Calculated properties

| crystal | symmetry | case | functional | volume [Å³ per atom] | lab value |
|---|---|---|---|---|---|
| NbMoS4 | R-3m | 1 + 1 superlattice | rev-vdW-DF2 | 18.6 | - |
| Ni5CuSb2 | R-3m | - | HSE06 hybrid DFT | 12.7 | - |
| SrCaAg2AsP | P3m1 | m/n superlattice, m = 1, n = 1 | r2SCAN meta-GGA | 22.8 | - |
| Au2NiRhO4 | R-3m | 1 + 1 superlattice | PET-OMat-S (machine-learned potential) | 12.5 | - |
| HfTiWAl2Ga | Cm | m/n superlattice, m = 1, n = 1 | PET-OMat-S (machine-learned potential) | 16.9 | - |
| CrCoGe | P6_3/mmc | - | DFT-LDA | 11.4 | volume = 12.43 Å³/atom (300 K, diffraction) |
| AgAuIn4 | P-6m2 | m/n superlattice, m = 1, n = 1 | PET-OMAD-S (machine-learned potential) | 22.2 | - |
| ZrTiTaVN2 | Pma2 | m/n superlattice, m = 2, n = 2 | PET-OMat-S (machine-learned potential) | 12.9 | - |
| ordered Mg0.5Cd0.5Te | Pmmn | m/n superlattice, m = 2, n = 2 | MACE-MPA-0 (machine-learned potential) | 28.0 | - |
| RhAl2 | Fm-3m | - | MACE-MPA-0 (machine-learned potential) | 16.8 | - |
| HfTiCu3 | P2_1/m | m/n superlattice, m = 2, n = 2 | SevenNet-0 (machine-learned potential) | 14.9 | - |
| La2Y2PTeSe2 | Pm | 1 + 1 superlattice | r2SCAN meta-GGA | 27.3 | - |
| Ta2Rh2CuAu | P4mm | m/n superlattice, m = 2, n = 2 | r2SCAN meta-GGA | 15.5 | - |
| ZrNb2N | P4/nmm | - | r2SCAN meta-GGA | 15.4 | - |
| ZrHfCrSe | Pmma | m/n superlattice, m = 2, n = 2 | HSE06 hybrid DFT | 19.4 | - |
| TiNbAl2 | P4/mmm | 2 + 2 superlattice | DFT (PBEsol) | 16.1 | - |